DFT results

We ran MS2 on rhombohedral perovskite PrAlO3 (remark: 4f levels left out) and found that its calculated minimum direct band gap is 4.42 eV.

We ran PBE+D3 on Ruddlesden-Popper Sr2TiO4 [I4/mmm] and found that its calculated minimum direct band gap is 2.18 eV.

We ran CAM-B3LYP on demicheleite-(Cl) (BiSCl) (based on the r²SCAN-rVV10 crystal structure) and found that its calculated minimum direct band gap is 5.22 eV. When it is measured, the band gap is 1.89 eV (SbSI type).

When HgIn2S4 [Fd-3m] is calculated with GGA-PBEsol, the calculated minimum direct band gap is 0.72 eV. In experiments on it, the smallest direct gap is 1.75 eV (optical reflection).

When BeTe [F-43m] is calculated with r2SCAN0, the calculated minimum direct band gap is 5.38 eV. When it is measured, the smallest direct gap is 4.1 eV (zinc blende, 300 K, optical reflection).

We ran HISS on beta-K2SO4-type Ba2SiO4 (geometry: r2SCAN) and found that its calculated minimum direct band gap is 7.23 eV.

We ran DD-RSH-CAM on CaMg2Bi2 [P-3m1] (based on the r²SCAN-rVV10 crystal structure) and found that its calculated minimum direct band gap is 1.23 eV.

When orthorhombic YFeO3 is calculated with revTPSS, the calculated minimum direct band gap is 0.85 eV. In the lab, YFeO3 (Pnma) shows a band gap of 2.6 eV.

When InF3 [R-3c] is calculated with optB86b-vdW, the calculated minimum direct band gap is 4.17 eV. In the lab, it shows a band gap of 8.2 eV.

We ran r2SCAN+rVV10 on CdCl2 [R-3m] and found that its calculated minimum direct band gap is 4.33 eV. In the lab, it shows a band gap of 6.4 eV (single crystal, near-normal-incidence reflectance).

We ran PBE0 on TiBr2 [P-3m1] and found that its calculated minimum direct band gap is 3.64 eV.

When Na2In2GeS6 [Cc] is calculated with r2SCAN+rVV10, the calculated minimum direct band gap is 2.71 eV. In the lab, Na2In2GeS6 (Cc) shows a band gap of 3.17 eV (powder, 298 K, UV-vis diffuse reflectance).

When CsNbB2O6 [Pmn21] (geometry: r2SCAN) is calculated with G0W0@HSE06, the calculated minimum direct band gap is 6.54 eV.

When wolframite InTaO4 [P2/c] is calculated with r2SCANh, the calculated minimum direct band gap is 5.37 eV.

We ran HSE06 on zincblende BeSe and found that its calculated minimum direct band gap is 5.38 eV. Experiment gives it a smallest direct gap of 5.5 eV (zincblende, direct gap at zone centre).

When cubic perovskite TlMnCl3 [Pm-3m] is calculated with r2SCAN+D3 (remark: D3 may have made this false), the calculated minimum direct band gap is 3.68 eV.

We ran HSE06 on cotunnite-type PbBr2 (based on the r²SCAN-rVV10 crystal structure) and found that its calculated minimum direct band gap is 4.18 eV. In experiments on it, the optical gap is 3.93 eV (8 K, two-photon excitation spectroscopy).

We ran revPBE on Cs3Cu2I5 [Pnma] (remark: it relaxed far from the starting structure) and found that its calculated minimum direct band gap is 2.32 eV. As measured, Cs3Cu2I5 (Pnma) has a band gap of 3.8 eV (single crystal).

When Cu2MgSiS4 [Pmn21] is calculated with r2SCAN+D3, the calculated minimum direct band gap is 2.31 eV. Experimentally, it has an optical gap of 3.2 eV (at an unstated temperature, by diffuse reflectance).

When KH3Se2O6 [Pbcn] is calculated with HSE06, the calculated minimum direct band gap is 6.47 eV. As measured, KH3Se2O6 (Pbcn) has an optical gap of 4.9 eV (single crystal, 298 K, approximate value, optical absorption edge).

When orthorhombic LaInO3 [Pnma] (on the r2SCAN structure) is calculated with CAM-B3LYP, the calculated minimum direct band gap is 7.33 eV.

When ZnSc2S4 thiospinel is calculated with rev-vdW-DF2, the calculated minimum direct band gap is 0.50 eV. Experiment gives ZnSc2S4 (Fd-3m) an optical gap of 2.1 eV (at 300 K, by optical measurement).

When LuCd4O(BO3)3 [Cm] is calculated with r2SCAN0, the calculated minimum direct band gap is 5.06 eV.

We ran vdW-DF3-opt2 on beta-AgI [P63mc] and found that its calculated minimum direct band gap is 1.17 eV. When it is measured, the band gap is 2.8 eV.